Computed values

H2 Nb1 Sc1 (space group Pmmm), +2.4% [100] uniaxial strain, lateral dimensions fixed by PBEsol (remark: without LO-TO splitting) → top zone-centre optical mode 1419 cm-1
ordered Sc0.5In0.5N (space group R-3m), under uniaxial strain of +0.75% in the [0001] direction by PBE (remark: without LO-TO splitting) → top zone-centre optical mode 562 cm-1
Al1 B2 N4 Y1 (space group P3m1) by PET-OMat-S (machine-learned potential) (remark: without LO-TO splitting) → top zone-centre optical mode 1165 cm-1
ordered PbZr0.5Ti0.5O3 (space group Amm2) by MACE-MPA-0 (machine-learned potential) (remark: without LO-TO splitting) → top zone-centre optical mode 786 cm-1
AgBiO2 (space group P4mm) by PBE (remark: without LO-TO splitting) → top zone-centre optical mode 359 cm-1
TiSiO4 (space group F-43m) by PBEsol (remark: without LO-TO splitting) → top zone-centre optical mode 1071 cm-1
hexagonal diamond silicon (space group P63/mmc), under uniaxial strain of +0.5% in the [1-100] direction by PW91 (remark: without LO-TO splitting) → top zone-centre optical mode 497 cm-1 [observed: unstrained Si (4-layer polytype, P63/mmc): highest zone-centre phonon 516 cm⁻¹ (powder, Raman at room temperature)]
ordered Cd0.5Zn0.5Se (space group R3m) by PBE (remark: without LO-TO splitting) → top zone-centre optical mode 198 cm-1
C1 N2 Se1 Sr6 (space group P4/mmm) by SevenNet-0 (machine-learned potential) (remark: without LO-TO splitting) → top zone-centre optical mode 418 cm-1
Ag2 H1 N1 (space group R3m) by PBE (remark: without LO-TO splitting) → top zone-centre optical mode 3122 cm-1
Li5AgO2S (space group P4/mmm) by optB88-vdW (remark: without LO-TO splitting) → top zone-centre optical mode 585 cm-1
InAl2 (space group I4/mmm), at 8 GPa by PET-OMAD-S (machine-learned potential) (remark: without LO-TO splitting) → top zone-centre optical mode 314 cm-1
CsCl-type RuSi (space group Pm-3m) by PBE (remark: without LO-TO splitting) → top zone-centre optical mode 217 cm-1
ordered CaS0.5Se0.5 (space group P-6m2) by PBEsol (remark: without LO-TO splitting) → top zone-centre optical mode 233 cm-1
In2GaAs3 (space group P3m1), +4.5% biaxial strain in the (0001) plane by PBEsol (remark: without LO-TO splitting) → top zone-centre optical mode 239 cm-1
Ca1 Li1 Pb1 (space group P-6m2) by r2SCAN (remark: without LO-TO splitting) → top zone-centre optical mode 337 cm-1